First-principles data

Ca2Zn2SiGe (P-6m2), neutral V_Ca center, 24-atom cell, from the pure elements by r2SCAN+SOC -> defect formation enthalpy ΔH_f 3.58 eV
Ni2InSn (Pmm2), neutral V_Sn center (site 3 of 3), 24-atom cell by r2SCAN -> DOS near E_F (about ±0.4 eV) 0.531 states/eV per atom
β-InSe, Zn_Se center, 1 in 16 by r2SCAN+D3(BJ) -> theoretical largest energy gap near the Fermi level 0.209 eV, theoretical ε(lowest unoccupied) − ε(highest occupied) 0.000 eV [experimental value: undoped InSe (P63/mmc): band gap = 1.27 eV (300 K, optical absorption)]
CsBiO2 (C2/c), Pb_Bi center, 1 in 8 by HSE06 -> a-axis length 8.395 Å, unit cell dimension b 9.683 Å, c 5.999 Å, average of the 4 shortest interatomic distances from the doping site 2.213 Å, per-atom volume change ΔV/V_0 0.347 %